Al3Zr in P4/mmm by r²SCAN → formation energy -0.2 eV/atom; vs lab value: Al3Zr (D023 tetragonal (tI16), I4/mmm): formation enthalpy = -206.4 kJ/mol (298 K, solution calorimetry in liquid Al)
As1 B5 N2 P2 in Imm2 by r²SCAN → formation energy -0.2 eV/atom
As1 Pd2 Sb1 Sr2 in C2/m by r²SCAN → formation energy -1.0 eV/atom
F1 Ge1 N1 Sn1 Sr6 in F-43m by SG4 → formation energy -1.1 eV/atom
GeSi5 in C2/m by MACE-MPA-0 (machine-learned potential) → formation energy 0.0 eV/atom
Nb1 Te2 Ti2 in I4/mmm by r2SCAN+D3(BJ) → formation energy -0.6 eV/atom
Al1 Ga1 N1 P1 in P3m1 by SevenNet-l3i5 (machine-learned potential) → formation energy -0.5 eV/atom
Cd1 Cu2 Ge1 Te4 in I-42m by vdW-DF-cx (remark: doubtful: it includes the strain energy of another functional's geometry) → formation energy -0.1 eV/atom
Cd2 Hg2 S5 Sn1 in Imm2 by rev-vdW-DF2 → formation energy -0.4 eV/atom
Cd1 Mg1 O3 Zn1 in P3m1 by r2SCAN-L → formation energy -1.8 eV/atom
Y2Se3 in R-3c by r2SCAN+SOC → formation energy -2.2 eV/atom
CsCu3SSe in P3m1 by PET-OMAD-S (machine-learned potential) → formation energy -0.4 eV/atom